Computed values

Q: What does PET-OMat-S (machine-learned potential) give for rhombohedral GaAlAsSb (R3m, no. 160) (remark: without LO-TO splitting)?
A: The highest optical phonon frequency at Γ is 353 cm-1.

Task: estimate the Stillinger-Weber (force field) result for HgCd4STe4 (R3m) (remark: without LO-TO splitting).
Answer: highest optical phonon frequency at Γ 331 cm-1

Q: What does PBEsol give for cubic Cu₂O (copper oxide) (Pn-3m, no. 224) ((111) plane strained biaxially by -1.5%) (remark: without LO-TO splitting)?
A: The highest optical phonon frequency at Γ is 664 cm-1.
In experiments on unstrained Cu2O (cuprite, Pn-3m), the highest zone-centre phonon is 605 cm⁻¹ (single crystal, infrared reflectance with Kramers-Kronig transformation).

Q: What does PET-MAD-S 1.6+D3(BJ) (machine-learned potential) give for trigonal InGa₂Al₃Sb₆ (indium gallium aluminum antimonide) (P3m1, no. 156) ((11-20) plane strained biaxially by +1%) (remark: without LO-TO splitting)?
A: The highest optical phonon frequency at Γ is 321 cm-1.

Q: What does HSE06 give for SiGe (P-6m2) (+2.4% shear strain between [0001] and [11-20]) (remark: without LO-TO splitting)?
A: The highest optical phonon frequency at Γ is 475 cm-1.
Measurements on Si0.5Ge0.5 (diamond-type random alloy, Fd-3m) find a highest zone-centre phonon of 490 cm⁻¹ (film, 300 K, Raman scattering).

Q: What does PBEsol give for hexagonal intermetallic YCu₂Ga₃ (P6/mmm, no. 191) (remark: without LO-TO splitting)?
A: The highest optical phonon frequency at Γ is 286 cm-1.

Q: What does r2SCAN give for orthorhombic PbHg₄Te₅ (lead mercury telluride) (Imm2, no. 44) (remark: without LO-TO splitting)?
A: The highest optical phonon frequency at Γ is 133 cm-1.

Q: What does MACE-MPA-0 (machine-learned potential) give for tetragonal Sc₂GeSi₂ (P4/mbm, no. 127) (remark: without LO-TO splitting)?
A: The highest optical phonon frequency at Γ is 404 cm-1.

Task: estimate the r2SCAN+D3(BJ)-ATM result for HfThCl8 (I-4m2) (remark: without LO-TO splitting).
Answer: highest optical phonon frequency at Γ 353 cm-1

Task: estimate the PET-OMAD-S (machine-learned potential) result for rhombohedral ZnVN₂ (zinc vanadium nitride) (R-3m, no. 166) (remark: without LO-TO splitting).
Answer: highest optical phonon frequency at Γ 658 cm-1

Task: estimate the PBEsol result for orthorhombic GaAlBSb₃ (Imm2, no. 44) (remark: without LO-TO splitting).
Answer: highest optical phonon frequency at Γ 497 cm-1

Task: estimate the MACE-MPA-0 (machine-learned potential) result for trigonal CaBi₂O₆ (calcium bismuth oxide) (P-31m, no. 162) (under biaxial strain of +1% in the (0001) plane, other dimensions fixed) (remark: without LO-TO splitting).
Answer: highest optical phonon frequency at Γ 559 cm-1

Task: estimate the MACE-MPA-0 (machine-learned potential) result for HgZnTe2 (R3m) (remark: without LO-TO splitting).
Answer: highest optical phonon frequency at Γ 168 cm-1

Q: What does PBEsol give for hexagonal intermetallic Ti₃RuAl₃Sn₂ (P-62m, no. 189) (remark: without LO-TO splitting)?
A: The highest optical phonon frequency at Γ is 381 cm-1.

Q: What does r2SCAN give for tetragonal BaSr₃Ni₄Si₄ (barium strontium nickel silicide) (I4mm, no. 107) ((100) plane strained biaxially by +0.75%) (remark: without LO-TO splitting)?
A: The highest optical phonon frequency at Γ is 357 cm-1.

Q: What does r2SCAN give for alpha-V2O5 (Pmmn) (+3% biaxial strain in the (100) plane) (remark: without LO-TO splitting)?
A: The highest optical phonon frequency at Γ is 1059 cm-1.
As measured, unstrained V2O5 (Pmmn) has a highest zone-centre phonon of 992 cm⁻¹ (Raman spectroscopy).

Task: estimate the r2SCAN+rVV10 result for monoclinic Tl₃OCl (C2/m, no. 12) (remark: without LO-TO splitting).
Answer: highest optical phonon frequency at Γ 286 cm-1

Q: What does SevenNet-0 (machine-learned potential) give for VRh2 (Cmcm) (remark: without LO-TO splitting)?
A: The highest optical phonon frequency at Γ is 249 cm-1.

Q: What does rVV10 give for monoclinic CH₅NO₂ (Pc, no. 7) (3 GPa) (remark: without LO-TO splitting)?
A: The highest optical phonon frequency at Γ is 3186 cm-1.

Task: estimate the r2SCAN result for tetragonal MgAg₂SiS₄ (I-42m, no. 121) (remark: without LO-TO splitting).
Answer: highest optical phonon frequency at Γ 505 cm-1

Task: estimate the PBEsol result for monoclinic Ag₂SiS₃ (C2/c, no. 15) (remark: without LO-TO splitting).
Answer: highest optical phonon frequency at Γ 524 cm-1

Task: estimate the PBEsol result for tetragonal SrBaTi₂N₄ (strontium barium titanium nitride) (P4mm, no. 99) (remark: without LO-TO splitting).
Answer: highest optical phonon frequency at Γ 796 cm-1

Q: What does PBEsol give for tetragonal intermetallic ZrTi₂ZnIn₂ (I4/mmm, no. 139) (remark: without LO-TO splitting)?
A: The highest optical phonon frequency at Γ is 255 cm-1.

Task: estimate the r2SCAN+D3(BJ) result for Ba2SCl2 (P-3m1) (remark: without LO-TO splitting).
Answer: highest optical phonon frequency at Γ 194 cm-1

Q: What does PBEsol give for Mg3La (Fm-3m) (remark: without LO-TO splitting)?
A: The highest optical phonon frequency at Γ is 230 cm-1.

Q: What does PET-OMAD-S (machine-learned potential) give for Ge3Si2 (R-3m) (+4.5% biaxial strain in the (0001) plane) (remark: without LO-TO splitting)?
A: The highest optical phonon frequency at Γ is 420 cm-1.

Task: estimate the GFN1-xTB (tight binding) result for orthorhombic Ti₄N₃ (titanium nitride) (Cmmm, no. 65) (remark: without LO-TO splitting).
Answer: highest optical phonon frequency at Γ 402 cm-1

Q: What does rVV10 give for Ga2TeS (P63mc) (+2.4% biaxial strain in the (0001) plane) (remark: without LO-TO splitting)?
A: The highest optical phonon frequency at Γ is 271 cm-1.

Task: estimate the HSE06 result for MgCoGe (P4/nmm) (+1.5% biaxial strain in the (001) plane) (remark: without LO-TO splitting).
Answer: highest optical phonon frequency at Γ 294 cm-1

Task: estimate the PET-OMat-S (machine-learned potential) result for tetragonal intermetallic Ti₃Zn₂Ga (P4/mmm, no. 123) ((001) plane strained biaxially by -1.5%) (remark: without LO-TO splitting).
Answer: highest optical phonon frequency at Γ 251 cm-1

Q: What does HSE06 give for tetragonal ZnMoO₄ (zinc molybdenum oxide) (I4₁/a, no. 88) (8 GPa) (remark: without LO-TO splitting)?
A: The highest optical phonon frequency at Γ is 917 cm-1.
As measured, ZnMoO4 (P2/c) at ambient pressure has a highest zone-centre phonon of 878 cm⁻¹ (powder, FT-Raman).

Task: estimate the LDA result for rhombohedral Li₄ZnN₂ (lithium zinc nitride) (R-3m, no. 166) (remark: without LO-TO splitting).
Answer: highest optical phonon frequency at Γ 732 cm-1